Simulation summary

[MACE-MPA-0 (machine-learned potential)] hexagonal Pb₂InN in No. 194: energy of formation = 0.37 eV/atom
[WC] tetragonal SnZnPbSe₄ in No. 82 (remark: doubtful: it includes the strain energy of another functional's geometry): energy of formation = -0.34 eV/atom
[PBE] tetragonal Os₂Ge₃ in No. 116 (remark: doubtful: it includes the strain energy of another functional's geometry): energy of formation = -0.05 eV/atom
[rSCAN] orthorhombic PtNi in No. 44 (remark: doubtful: it includes the strain energy of another functional's geometry): energy of formation = -0.09 eV/atom; vs measured: PtNi (P4/mmm): formation enthalpy = -19 kJ/mol, or -0.096 eV/atom (298 K, calorimetry)
[PBE] B2 PdAl in Pm-3m: energy of formation = -0.85 eV/atom; vs measured: PdAl (phase not stated): formation enthalpy = -185 kJ/mol
[PBEsol+D3(BJ)] hexagonal CuSe in No. 194, started as NiAs type (remark: doubtful: it includes the strain energy of another functional's geometry): energy of formation = -0.06 eV/atom; vs measured: CuSe (α, P63/mmc): formation enthalpy = -0.205 eV/atom (298.15 K, direct synthesis calorimetry)
[PBEsol] SiCO4 in Cc: energy of formation = -1.90 eV/atom
[RPBE] orthorhombic ordered Ba₀.₅Ca₀.₅ZrO₃ in No. 25 (remark: doubtful: it includes the strain energy of another functional's geometry): energy of formation = -3.05 eV/atom